Calculations on ordered Mg₀.₅Cd₀.₅Sc₂Se₄ (space group F4̄3m, No. 216) with PET-OMat-S (machine-learned potential) (remark: without LO-TO splitting) yield a highest phonon wavenumber at q = 0 (without LO–TO splitting) of 284 cm⁻¹.

With GGA-PBEsol, we obtain for a two-dimensional (2D) nanosheet of Bi₂SeTe₂ (remark: without LO-TO splitting) a highest phonon wavenumber at q = 0 (without LO–TO splitting) of 161 cm⁻¹.

Calculations on a sheet of InS with PET-OMat-S (machine-learned potential) (remark: without LO-TO splitting) yield a highest phonon wavenumber at q = 0 (without LO–TO splitting) of 274 cm⁻¹.

Calculations on NaYAsBr (space group P4/mmm) (-3% biaxial strain in the (001) plane, other dimensions held) with GGA-PBEsol (remark: without LO-TO splitting) yield a highest phonon wavenumber at q = 0 (without LO–TO splitting) of 226 cm⁻¹.

With PET-MAD-S 1.6 (machine-learned potential), we obtain for ordered Sc₀.₂₅Al₀.₇₅N (space group Pm3̄m, No. 221) (+3% axial strain along [110] at fixed cross-section) (remark: without LO-TO splitting) a highest phonon wavenumber at q = 0 (without LO–TO splitting) of 718 cm⁻¹.

Calculations on Zn₆SeTe₅ (space group P3̄m1, No. 164) with PET-MAD-S 1.6 (machine-learned potential) (remark: without LO-TO splitting) yield a highest phonon wavenumber at q = 0 (without LO–TO splitting) of 158 cm⁻¹.

In experiments on unstrained CdSe (zincblende, F-43m), the zone-centre TO phonon is 169 cm⁻¹ (300 K). Calculations on cubic cadmium selenide (space group F4̄3m, No. 216) ((001) in-plane biaxial strain of +2%, no out-of-plane cell relaxation) with GGA-PBE (remark: without LO-TO splitting) yield a highest phonon wavenumber at q = 0 (without LO–TO splitting) of 147 cm⁻¹.

With MACE-MPA-0 (machine-learned potential), we obtain for VZr₂N₃ (space group I4/mmm, No. 139) (remark: without LO-TO splitting) a highest phonon wavenumber at q = 0 (without LO–TO splitting) of 574 cm⁻¹.

Calculations on TiCu (space group P63/mmc) with MACE-MPA-0 (machine-learned potential) (remark: without LO-TO splitting) yield a highest phonon wavenumber at q = 0 (without LO–TO splitting) of 276 cm⁻¹.

Calculations on SnCdTe₂ (space group R3̄m, No. 166) with GGA-PBEsol (remark: without LO-TO splitting) yield a highest phonon wavenumber at q = 0 (without LO–TO splitting) of 125 cm⁻¹.

Calculations on B2 TiRu (-1.6% isotropic strain within the (110) plane) with GGA-PBEsol (remark: without LO-TO splitting) yield a highest phonon wavenumber at q = 0 (without LO–TO splitting) of 247 cm⁻¹.

With SevenNet-0 (machine-learned potential), we obtain for ordered Sn₀.₂₅Si₁.₇₅GeC (space group P3m1, No. 156) (remark: without LO-TO splitting) a highest phonon wavenumber at q = 0 (without LO–TO splitting) of 712 cm⁻¹.

With SevenNet-0 (machine-learned potential), we obtain for TlAuSnF₆ (space group P3m1, No. 156) (remark: without LO-TO splitting) a highest phonon wavenumber at q = 0 (without LO–TO splitting) of 526 cm⁻¹.

With GFN1-xTB (tight binding), we obtain for CuAgCl₂ (space group P4̄m2, No. 115) (remark: doubtful: it relaxed to a cell whose proportions differ from the given one's by over 8%; without LO-TO splitting) a highest phonon wavenumber at q = 0 (without LO–TO splitting) of 239 cm⁻¹.

Calculations on InBSb₂ (space group P3m1, No. 156) with PET-MAD-S 1.6 (machine-learned potential) (remark: without LO-TO splitting) yield a highest phonon wavenumber at q = 0 (without LO–TO splitting) of 540 cm⁻¹.

Experiment gives RbCl (Fm-3m) a highest zone-centre phonon of 118 cm⁻¹ (film, far-infrared transmission). With r²SCAN, we obtain for NaCl-type rubidium chloride (remark: without LO-TO splitting) a highest phonon wavenumber at q = 0 (without LO–TO splitting) of 118 cm⁻¹.

With PET-OMAD-S (machine-learned potential), we obtain for ordered Ti₅Ge₂.₅Si₀.₅ (space group Amm2, No. 38) (remark: without LO-TO splitting) a highest phonon wavenumber at q = 0 (without LO–TO splitting) of 399 cm⁻¹.

Calculations on cotunnite-type strontium hydride with GGA-PBEsol (remark: without LO-TO splitting) yield a highest phonon wavenumber at q = 0 (without LO–TO splitting) of 1059 cm⁻¹.

Calculations on ordered Ga₀.₅Al₀.₅As₀.₅Sb₀.₅ (space group R3m, No. 160) (+2% isotropic strain within the (0001) plane) with PET-MAD-S 1.6+D3(BJ) (machine-learned potential) (remark: without LO-TO splitting) yield a highest phonon wavenumber at q = 0 (without LO–TO splitting) of 333 cm⁻¹.

Calculations on zirconium nitride (space group P6₃/mmc, No. 194) (uniaxial strain ∥ [0001]: -0.5%) with GGA-PBEsol (remark: without LO-TO splitting) yield a highest phonon wavenumber at q = 0 (without LO–TO splitting) of 466 cm⁻¹.

With PET-OMat-S (machine-learned potential), we obtain for a sheet of VS2 (on the lattice of TaS2) (remark: without LO-TO splitting) a highest phonon wavenumber at q = 0 (without LO–TO splitting) of 369 cm⁻¹.

Calculations on 1T-tin diselenide with r2SCAN+rVV10 (remark: without LO-TO splitting) yield a highest phonon wavenumber at q = 0 (without LO–TO splitting) of 250 cm⁻¹.

Calculations on Mo₃NbC₃Si (space group Immm, No. 71) with PET-OMAD-S (machine-learned potential) (remark: without LO-TO splitting) yield a highest phonon wavenumber at q = 0 (without LO–TO splitting) of 675 cm⁻¹.

As measured, unstrained AlAs (zinc blende, F-43m) has a highest zone-centre phonon of 363 cm⁻¹ (Raman). With r²SCAN, we obtain for aluminum arsenide (-3% isotropic strain within the (001) plane) (remark: without LO-TO splitting) a highest phonon wavenumber at q = 0 (without LO–TO splitting) of 377 cm⁻¹.

With AIREBO (force field), we obtain for a two-dimensional (2D) nanosheet of carbon (isotropic in-plane strain of +2.4%) (remark: without LO-TO splitting) a highest phonon wavenumber at q = 0 (without LO–TO splitting) of 1563 cm⁻¹.

With PBEsol+U, we obtain for ordered Mg₀.₅Zn₀.₅Se₀.₅Te₀.₅ (space group Pmm2, No. 25) (+0.5% isotropic strain within the (001) plane) (remark: without LO-TO splitting) a highest phonon wavenumber at q = 0 (without LO–TO splitting) of 283 cm⁻¹.

Calculations on Ti₂NbCo₂Al₃ (space group Pmm2, No. 25) with PET-OMat-S (machine-learned potential) (remark: without LO-TO splitting) yield a highest phonon wavenumber at q = 0 (without LO–TO splitting) of 345 cm⁻¹.

Calculations on LiAlO2 (space group P3m1) with GGA-PBE (remark: without LO-TO splitting) yield a highest phonon wavenumber at q = 0 (without LO–TO splitting) of 857 cm⁻¹.

With DFT-LDA, we obtain for ordered Si₀.₅Sn₀.₅ (space group P6₃mc, No. 186) (-0.5% isotropic strain within the (0001) plane) (remark: without LO-TO splitting) a highest phonon wavenumber at q = 0 (without LO–TO splitting) of 353 cm⁻¹.

Calculations on ordered LiCl₀.₅I₀.₅ (space group R3̄m, No. 166) (-1.2% isotropic strain within the (101̄0) plane) with DFT-LDA (remark: without LO-TO splitting) yield a highest phonon wavenumber at q = 0 (without LO–TO splitting) of 358 cm⁻¹.

With MACE-MPA-0 (machine-learned potential), we obtain for MnCoP (space group P-62m) (remark: without LO-TO splitting) a highest phonon wavenumber at q = 0 (without LO–TO splitting) of 392 cm⁻¹.

Calculations on ordered PbZr₀.₅Ti₀.₅O₃ (space group P4mm, No. 99) ((100) in-plane biaxial strain of -3%, no out-of-plane cell relaxation) with GGA-PBEsol (remark: without LO-TO splitting) yield a highest phonon wavenumber at q = 0 (without LO–TO splitting) of 827 cm⁻¹.